Compound, Space group, System, Functional, Remark, Result, measured
Rh2NiCu4, "I4/mmm, tetragonal", constrained to the Rh2NiZn4 lattice, DFT-PBEsol, -, D(E) averaged from about 0.2 eV below to about 0.2 eV above EF 1.214 states/eV per atom; spin polarization near the Fermi level -26.49 %; maximum atom-resolved spin moment 0.557 μB, -
YFe2SiP, I4mm, -, MACE-MPA-0 (machine-learned potential), -, B0 136 GPa, -
TiRhCuGa, "F-43m, cubic", constrained to the TiRhCuSn lattice, DFT-r2SCAN, -, magnetic moment 0.0 Bohr magnetons per atom, -
Sc3NiCu2, "Cmmm, orthorhombic", P = 8 GPa, DFT-r2SCAN, -, minimum optical phonon frequency ω_min at the Γ point (imaginary modes negative) 45.94 cm⁻¹, -
SrSc2S4, "I422, tetragonal", -, DFT-r2SCAN, -, calculated minimum direct energy gap 2.116 eV, -
B8 AlAs, -, ε_biax = -1.2% in the (0001) plane, DFT-HSE06, -, calculated E_gap 0.0 eV, unstrained AlAs (F-43m): band gap = 2.2 eV (0 K)
Sr6ZrO8, Fm-3m, -, DD-RSH-CAM, -, calculated E_gap 6.7 eV, -
NbVC, "P2_1/m, monoclinic", -, GAM, -, volume 12 Å3/atom, -
MgYZn2Hg, "I-4m2, tetragonal", -, vdW-DF-C09, without LO-TO splitting, top zone-centre optical mode 280 cm⁻¹, -
NbWSi, "Fmmm, orthorhombic", -, DFT-r2SCAN, -, D(E) averaged from about 0.2 eV below to about 0.2 eV above EF 0.728 states/eV per atom; polarization-averaged intraband plasma energy 4.238 eV; direction-averaged resistivity scaling figure of merit (ρ0λ) 11.57 10⁻¹⁶ Ω m², -
Pd3Sn, "Pmmn, orthorhombic", -, DFT-r2SCAN, -, cell length a 4.628 Å; lattice parameter b 5.758 Å; c-axis length 4.804 Å; mass per unit volume 11.36 g/cm^3; average nearest-neighbour interatomic distance 2.787 Å, -
SnPbS4, "P2_1/c, monoclinic", -, DFT-PBEsol, -, E_f -0.3 eV atom⁻¹, -
Ta2O5, "C2/m, monoclinic", P = 3 GPa, DFT (LDA), -, volume 13 Å3/atom, Ta2O5 (Pmmm) at ambient pressure: volume = 12.73 Å³/atom (diffraction)
Na2AgAuTe2, "P-6m2, hexagonal", -, DFT-PBEsol, -, minimum optical phonon frequency ω_min at the Γ point (imaginary modes negative) -25.21 cm⁻¹, -
InGa2BAs4, "R3m, rhombohedral", "-2.4% equibiaxial strain in (0001), other strain components zero", DFT-r2SCAN, -, minimum optical phonon frequency ω_min at the Γ point (imaginary modes negative) 40.21 cm⁻¹, -
RbCs2OCl, P4/mbm, -, MACE-MPA-0+D3(BJ) (machine-learned potential), -, volume 35 Å3/atom, -
HfPtS2Se2, Cm, on the lattice of TiPtS2Se2, rev-vdW-DF2, doubtful: the gap is so narrow that the bands may be crossed or inverted, calculated E_gap 0.1 eV, -
Rb3Cl2Br, P-3m1, -, DFT-HSE06, -, volume 39 Å3/atom, -
Ag2GeTe2S, "Cmc2_1, orthorhombic", -, r²SCAN+rVV10, -, volume 27 Å3/atom, -
Cd3Mn2SeTe4, "I-4m2, tetragonal", constrained to the Cd3Zn2SeTe4 lattice, CAM-B3LYP, -, calculated E_gap 4.1 eV, -
CdP2, "Pna2_1, orthorhombic", "+2.4% equibiaxial strain in (001), other strain components zero", DFT-PBEsol, -, calculated minimum direct energy gap 1.662 eV, "unstrained CdP2 (P43212): band gap = 2.02 eV (single crystal, 293 K)"
Hf2ZnN, "R-3m, rhombohedral", ε_biax = +1.2% in the (0001) plane, DFT-PBEsol, -, D(E) averaged from about 0.2 eV below to about 0.2 eV above EF 0.407 states/eV per atom; strain energy 3.738 meV/atom; average of the two in-plane principal stresses (tension taken as positive) 3.356 GPa, -
Mo3WO8, "Pm-3m, cubic", -, DFT-HSE06, -, isotropic shear modulus μ (Hill approximation) 178.3 GPa; isotropic Young's modulus in the Voigt–Reuss–Hill (VRH) scheme 449.3 GPa; maximum atom-resolved spin moment 1.423 μB; VRH Poisson's ratio 0.260; isotropic aggregate VP 8.065 km s⁻¹; vt (polycrystal) 4.593 km s⁻¹, -
LuInSe2, R3m, "+1% biaxial strain in the (0001) plane, other dimensions held", HISS, without LO-TO splitting, top zone-centre optical mode 168 cm⁻¹, -
TaNb, P21/m, -, TPSS, -, volume 18 Å3/atom, -
Cd5HgS4Se2, "P-3m1, trigonal", -, optB88-vdW, doubtful, D(E) averaged from about 0.4 eV below to about 0.4 eV above EF 0.320 states/eV per atom, -
NdTaSbO, "P4/nmm, tetragonal", -, SevenNet-l3i5 (machine-learned potential), without LO-TO splitting, top zone-centre optical mode 418 cm⁻¹, -
MnAu4, I4/m, on the lattice of TiAu4, HISS, -, calculated E_gap 0.0 eV, -
ZrHf2Ru, "P4mm, tetragonal", -, DFT (LDA), -, volume 18 Å3/atom, -
Mo6IrPt, "P4/mmm, tetragonal", -, DFT-r2SCAN, -, bulk resistivity at room temperature 21 uOhm cm, -
Pb4CdSnSe6, P-3m1, -, PET-MAD-S 1.6 (machine-learned potential), -, volume 28 Å3/atom, -
NaAgLiSb, P63mc, -, DFT (LDA), -, volume 20 Å3/atom, -